In2GaAlO6 in P-6m2, at the lattice parameters of Sc2GaAlO6 / RPBE / calculated minimum vertical band gap: 2.741 eV
GaAl2P3 in Cc / GFN1-xTB (tight binding) / configurational energy (Imm2 ordering taken as zero): -0.222 meV atom⁻¹
Hg2SeTe in R3m / Stillinger-Weber (force field) / cell volume per atom: 30.8 A^3/atom
LiAuTaCl6 in R3 / rev-vdW-DF2 / E_f: -1.20 eV/atom
CsCuTiN2 in P-4m2 / RPBE / calculated bandgap: 0.63 eV
GeSiO4 in Cmmm, +2.4% isotropic strain within the (001) plane / rigid-ion Morse (force field) / cell volume per atom: 9.2 A^3/atom
YSc4InN6 in C2/m / DFT (PBEsol) (remark: doubtful) / me*: 0.31 mₑ
cubic indium nitride / PBE+D3(BJ)+SOC (remark: without LO-TO splitting) / maximum zone-center phonon frequency (no LO-TO splitting): 438 cm⁻¹; vs expt.: InN (F-43m): highest zone-centre phonon 457 cm⁻¹ (film, Raman scattering)
Ti2Pd3 in Cmcm, +3.6% shear strain between [010] and [001] / DFT (PBEsol) / average distance from each atom to its closest neighbor: 2.613 angstrom / shortest Ti–neighbor distance in the first coordination shell: 2.592 angstrom / maximum first-shell bond length around titanium: 3.167 angstrom
CoNi3Si8 in Cmmm, uniaxial strain ∥ [010]: +4.5% / PET-MAD-S 1.6 (machine-learned potential) / cell volume per atom: 13.0 A^3/atom
InGaAl2N4 in Cm, uniaxial strain ∥ [010]: +1.2% / DFT (PBEsol) / maximum first-shell bond length around gallium: 2.005 angstrom / mean lateral strain ε_lat: -0.315 %
Ge3Si5 in P3m1, -3% isotropic strain within the (0001) plane / PBE+rVV10L / cell volume per atom: 20.4 A^3/atom
YScAl2O6 in P-3m1 / SevenNet-l3i5 (machine-learned potential) / E_f: -3.22 eV/atom
Mg2HfZrO6 in P4/mmm / DFT (PBE) (remark: doubtful: the cell isn't fully relaxed) / cell volume per atom: 13.6 A^3/atom
brookite titanium dioxide / DFT (PBE) / maximum first-shell bond length around titanium: 2.099 angstrom
Ta2TiMoC2 in P3m1 / DFT (PBEsol) / cell volume per atom: 13.0 A^3/atom
Sc2InGaO6 in R3, -0.75% biaxial strain in the (0001) plane / DFT (PBEsol) / cell volume per atom: 11.3 A^3/atom
Sr2ZrRuO6 in I4/m, -4.5% biaxial strain in the (001) plane, other dimensions held / DFT (PBEsol) / degree of spin polarisation around EF: -86.31 % / maximum site-projected spin moment: 1.361 Bohr magnetons / energy difference ΔE with respect to the unstrained lattice: 72.05 meV atom⁻¹ / mean biaxial stress (tension positive): -21.53 GPa
PbGeSTe in R3m / PET-OMat-S (machine-learned potential) / cell volume per atom: 28.2 A^3/atom
tetragonal BaTiO3 in P4mm, +2% biaxial strain in the (001) plane, other dimensions held / DFT (r2SCAN) / energy difference ΔE with respect to the unstrained lattice: 11.90 meV atom⁻¹ / mean biaxial stress (tension positive): 7.270 GPa
Ta2AsP in Imm2, +1.6% biaxial strain in the (100) plane / DFT (PBEsol) / cell volume per atom: 16.6 A^3/atom
Mg5ZnTe6 in P31m / PET-OMAD-S (machine-learned potential) / E_f: -0.75 eV/atom
Ta3V3Mn4Ge6 in P-62m / DFT (PBE) / maximum site-projected spin moment: 2.030 Bohr magnetons
GeSi2N4 in Pm, +3% isotropic strain within the (001) plane / MACE-MPA-0 (machine-learned potential) / energy difference ΔE with respect to the unstrained lattice: 23.30 meV atom⁻¹ / mean biaxial stress (tension positive): 10.54 GPa